We ran r²SCAN+rVV10 on K$_{4}$Nb$_{4}$V$_{2}$O$_{17}$ [P$\bar{3}$m1] and found that its E$_{form}$ is -2.73 eV per atom.
We ran r²SCAN+D4 on arsenic trioxide (As$_{2}$O$_{3}$) [Fmm2] and found that its E$_{form}$ is -1.20 eV per atom. Experiment gives As2O3 (phase not stated) a formation enthalpy of -157 kcal/mol (298 K).
We ran r²SCAN on RuZn$_{6}$ [Fm$\bar{3}$m] and found that its E$_{form}$ is -0.16 eV per atom.
When MnP-type vanadium arsenide [Pnma] is calculated with GGA-PBE, the E$_{form}$ is -0.50 eV per atom.
When Fe$_{3}$VO$_{6}$ [Pna2$_{1}$] is calculated with r²SCAN+U, the E$_{form}$ is -1.84 eV per atom.
We ran r²SCAN+U on NiAsO$_{4}$ [P3$_{1}$21] and found that its E$_{form}$ is -1.08 eV per atom.
When GdCr$_{3}$Si$_{2}$ [P6/mmm] is calculated with r²SCAN, the E$_{form}$ is -0.28 eV per atom.
We ran r²SCAN on ZnP4 [P41212] and found that its E$_{form}$ is -0.15 eV per atom.
When sodium manganese dioxide (NaMnO$_{2}$) [P2$_{1}$/c] is calculated with r²SCAN, the E$_{form}$ is -2.03 eV per atom.
When PaRuSbAs [P4/nmm] is calculated with GGA-PBE, the E$_{form}$ is -0.67 eV per atom.
When NbReO$_{4}$Cl$_{4}$ [Cm] is calculated with HSE06+D3, the E$_{form}$ is -1.50 eV per atom.
When MnCu [P4/mmm] is calculated with r²SCAN, the E$_{form}$ is -0.06 eV per atom.
We ran GGA-PBE on Na$_{2}$CdSn [P6$_{3}$/mmc] and found that its E$_{form}$ is -0.22 eV per atom.
When SrMgCu [Pnma] is calculated with r²SCAN, the E$_{form}$ is -0.04 eV per atom.
We ran r²SCAN on EuSb2O4Cl [P4/mmm, tetragonal] and found that its E$_{form}$ is -1.98 eV per atom.
We ran r²SCAN on LiCa$_{2}$Mg [P4/mmm] and found that its E$_{form}$ is -0.04 eV per atom.
When Ta$_{3}$S$_{2}$ [Aem2] is calculated with r²SCAN, the E$_{form}$ is -0.88 eV per atom.
We ran GGA-PBE on beryllium chromite (BeCr$_{2}$O$_{4}$) [Fd$\bar{3}$m] and found that its E$_{form}$ is -2.15 eV per atom.
We ran r²SCAN+rVV10 on Mg$_{2}$Cd$_{3}$S$_{5}$ [R3m] and found that its E$_{form}$ is -1.13 eV per atom.
We ran r²SCAN+U on Lu$_{2}$MnCrO$_{7}$ [C2] and found that its E$_{form}$ is -2.84 eV per atom.
We ran r²SCAN+U on NiVO$_{3}$ [P$\bar{1}$] and found that its E$_{form}$ is -1.95 eV per atom.
We ran HSE on gamma-erbium disilicate and found that its E$_{form}$ is -3.40 eV per atom.
When MnScF$_{6}$ [C2/m] is calculated with r²SCAN, the E$_{form}$ is -3.51 eV per atom.
When NiC2O4 [P21/c] is calculated with r²SCAN+U, the E$_{form}$ is -1.30 eV per atom. In experiments on it, the formation enthalpy is -855.1 kJ/mol (powder).